First-principles data

Measurements on Sc (hcp, P63/mmc) find a work function of 3.5 eV. According to PBE, a (10$\bar{1}$0)-oriented hcp scandium surface (P6$_{3}$/mmc) has a work function φ of 3.51 eV.
According to r²SCAN, a (11$\bar{2}$0)-oriented AlTi$_{2}$N MAX phase surface has a work function φ of 3.36 eV.
According to r²SCAN, the (112) surface of ThIr2Si2 (I4/mmm) has a work function φ of 4.03 eV.
At the r2SCAN+rVV10 level, a (11$\bar{1}$)-oriented iridium diboride surface (C2/m) shows a work function φ of 5.11 eV.
At the r²SCAN level, a (110)-oriented AuNi$_{2}$Mg$_{3}$La$_{3}$ surface (Pnma) (no spin) shows a work function φ of 2.93 eV.
At the r²SCAN level, a (011)-oriented IrCr surface (Pmma) (no spin) shows a work function φ of 4.83 eV.
At the r²SCAN level, a (0001)-oriented Zr$_{2}$AsS$_{2}$ surface (R$\bar{3}$m) shows a work function φ of 5.30 eV.
At the PBE level, a (111)-oriented AcLa$_{3}$ surface (Pm$\bar{3}$m) shows a work function φ of 3.13 eV.
At the r²SCAN level, a (11$\bar{2}$2)-oriented Be$_{2}$Sc surface (P6/mmm) shows a work function φ of 3.44 eV.
At the r²SCAN level, the (103) surface of BaNi2Ge2 (I4/mmm) (no spin) shows a work function φ of 3.22 eV.
At the r2SCAN+rVV10 level, a (110)-oriented GaPdLi$_{2}$ surface (F$\bar{4}$3m) shows a work function φ of 3.84 eV.
At the r²SCAN level, a (013)-oriented CuPtPd surface (P2/m) shows a work function φ of 5.25 eV.
According to r²SCAN, a (110)-oriented Pd$_{2}$ScSb surface (Fm$\bar{3}$m) has a work function φ of 4.09 eV.
At the r²SCAN level, a (100)-oriented MnWB surface (Pnma) shows a work function φ of 4.90 eV.
At the r²SCAN level, a (40$\bar{1}$)-oriented tungsten triboride surface (C2/m) shows a work function φ of 4.86 eV.
At the PBE level, a (112)-oriented InPt$_{2}$Sr$_{2}$ surface (Immm) shows a work function φ of 3.04 eV.
According to PBE, the (0001) surface of Pt3In2 (P63/mmc) has a work function φ of 4.75 eV.
At the PBE level, a (011)-oriented ZrPS surface (Immm) shows a work function φ of 5.19 eV.
According to r2SCAN+rVV10, the (0001) surface of LiZr2Te3 (P63/mmc) has a work function φ of 2.72 eV.
According to r2SCAN+rVV10, a (110)-oriented CuReHf$_{2}$ surface (Fm$\bar{3}$m) has a work function φ of 4.32 eV.
According to r²SCAN, a (11$\bar{2}$0)-oriented PdSrLi surface (P6$_{3}$/mmc) (another cut) has a work function φ of 2.92 eV.
Experimentally, the (111) surface of Ag (Fm-3m) has a work function of 4.6 eV (fcc, (111) face, 300 K, UPS secondary electron cutoff). According to r2SCAN+rVV10, a (111)-oriented metallic silver surface has a work function φ of 4.52 eV.
At the r²SCAN level, a (0001)-oriented Pb$_{2}$Ti$_{2}$O surface (P$\bar{3}$m1) shows a work function φ of 4.37 eV.
According to r²SCAN, a (110)-oriented Rh$_{2}$BaB$_{2}$ surface (Fddd) has a work function φ of 3.33 eV.